{"formula": "2H-carborundum", "measured": "volume = 10.34 Å³/atom (diffraction)", "xc": "non-SCC DFTB (tight binding)", "V/N [Å3/atom]": 11}
{"formula": "ScSbSeTe2", "sg": "P2_1/m", "case": "biaxial ε_∥ = -4.5%, (001) plane", "xc": "PBE+D3(BJ)", "directional harmonic mean hole mass ⟨1/m_h*⟩⁻¹ [m₀]": 0.372, "E_strain [meV/atom]": 31.27, "average in-plane normal stress (+ tensile, − compressive) [GPa]": -4.060}
{"formula": "MoWS4", "sg": "Cm", "xc": "PBE+D3(BJ)", "formation enthalpy [eV atom⁻¹]": -1.0}
{"formula": "magnesium cadmium zinc oxide Mg2CdZnO4", "sg": "P3m1", "case": "ordered P3m1 structure with 30% unlike-atom pairs", "xc": "SCAN", "remark": "doubtful: it includes the strain energy of another functional's geometry", "energy per atom referenced to the P3m1-ordered phase with 20% unlike pairs [meV/atom]": 3.309}
{"formula": "calcium silver cobalt arsenide CaAgCoAs2", "sg": "I-4m2", "case": "biaxial ε_∥ = -2.25%, (110) plane", "xc": "PBEsol", "remark": "not the ground state", "lattice parameter a [Å]": 4.163, "unit cell dimension c [Å]": 10.34, "mass per unit volume [g cm⁻³]": 6.620, "average nearest-neighbor distance ⟨d_NN⟩ [Å]": 2.601, "minimum first-shell coordination distance d_min of As [Å]": 2.470, "longest center-to-vertex distance in the As coordination polyhedron [Å]": 2.512}
{"formula": "H2TaBiS6", "sg": "R3", "xc": "PBE+D3(BJ)", "density of states N(E) averaged over approximately E_F ± 0.2 eV [states/eV per atom]": 0.592}
{"formula": "lead bismuth selenide Pb2Bi2Se5", "sg": "P-3m1", "xc": "rev-vdW-DF2", "calculated band gap E_g [eV]": 0.4}
{"formula": "cubic zirconium(IV) oxide", "measured": "ZrO2 (monoclinic, P21/c): formation enthalpy = -261.5 kcal/mol (298 K)", "xc": "LDA", "formation enthalpy [eV atom⁻¹]": -4.0}
{"formula": "scandium(I) chloride", "sg": "R-3m", "xc": "vdW-DF-C09", "V/N [Å3/atom]": 22}
{"formula": "bismuth ruthenium aluminum oxide Bi2RuAlO6", "sg": "R-3", "xc": "PBE", "net magnetization [μB per atom]": 0.1}
{"formula": "K3TeF", "sg": "Pm-3m", "case": "biaxial ε_∥ = +2.4%, (001) plane", "xc": "PBEsol", "mass per unit volume [g cm⁻³]": 2.967, "average nearest-neighbor distance ⟨d_NN⟩ [Å]": 2.846, "minimum first-shell coordination distance d_min of F [Å]": 2.583, "longest center-to-vertex distance in the F coordination polyhedron [Å]": 2.674, "perpendicular strain ε_⊥ along the (001) normal [%]": -1.089}
{"formula": "titanium orthosilicate", "sg": "Cmmm", "case": "-2.25% (010) biaxial strain, out-of-plane dimension fixed", "measured": "Ti0.5Si0.5O2 (alloy): static permittivity = 23 (sol-gel film calcined at 600 C, 0.5 kHz to 13 MHz, approximate)", "xc": "PBEsol", "remark": "doubtful", "total (electronic + ionic) dielectric constant": 39}
{"formula": "TiTaNbC3", "sg": "I4mm", "case": "-1% uniaxial strain along [110]", "xc": "PBE", "V/N [Å3/atom]": 11}
{"formula": "niobium vanadium nitride NbVN2", "sg": "P-6", "xc": "PET-OMAD-S (machine-learned potential)", "V/N [Å3/atom]": 10}
{"formula": "ZrFeH2", "sg": "Cmcm", "xc": "MACE-MPA-0 (machine-learned potential)", "formation enthalpy [eV atom⁻¹]": -0.3}
{"formula": "GaAlNAs", "sg": "P3m1", "xc": "RPBE", "density of states N(E) averaged over approximately E_F ± 0.2 eV [states/eV per atom]": 0.138}
{"formula": "AuBe", "sg": "R-3m", "xc": "PET-MAD-S 1.6 (machine-learned potential)", "remark": "doubtful: it relaxed to a cell whose proportions differ from the given one's by over 8%", "formation enthalpy [eV atom⁻¹]": 0.1}
{"formula": "GeSi4", "sg": "R3m", "case": "uniaxially strained by +1% along [0001]", "xc": "GFN1-xTB (tight binding)", "calculated direct band gap [eV]": 1.043}
{"formula": "Co2Ni3Cu2 intermetallic", "sg": "R3m", "case": "biaxial ε_∥ = -1%, (0001) plane", "xc": "PBE", "lattice parameter a [Å]": 2.476, "unit cell dimension c [Å]": 43.59, "mass per unit volume [g cm⁻³]": 9.066, "average nearest-neighbor distance ⟨d_NN⟩ [Å]": 2.476, "minimum first-shell coordination distance d_min of Cu [Å]": 2.476, "longest center-to-vertex distance in the Cu coordination polyhedron [Å]": 2.580}
{"formula": "zirconium indium telluride Zr2InTe3", "sg": "P-3m1", "xc": "LDA", "V/N [Å3/atom]": 27}
{"formula": "zirconium vanadium selenide ZrVSe4", "sg": "Pc", "xc": "LDA", "net magnetization [μB per atom]": 0.2}
{"formula": "A-type scandium sesquioxide", "case": "uniaxially strained by +3.6% along [11-20]", "measured": "unstrained Sc2O3 (Ia-3): band gap = 6.0 eV (approximate)", "xc": "PW91", "calculated direct band gap [eV]": 3.803}
{"formula": "magnesium iron fluoride Mg3FeF8", "sg": "Cmmm", "case": "applied [010]–[100] shear of +5.4%", "xc": "PBEsol", "net magnetization [μB per atom]": 0.3}
{"formula": "CdMn3Te4", "sg": "P-3m1", "case": "at 4.5 GPa", "xc": "PBE", "V/N [Å3/atom]": 23}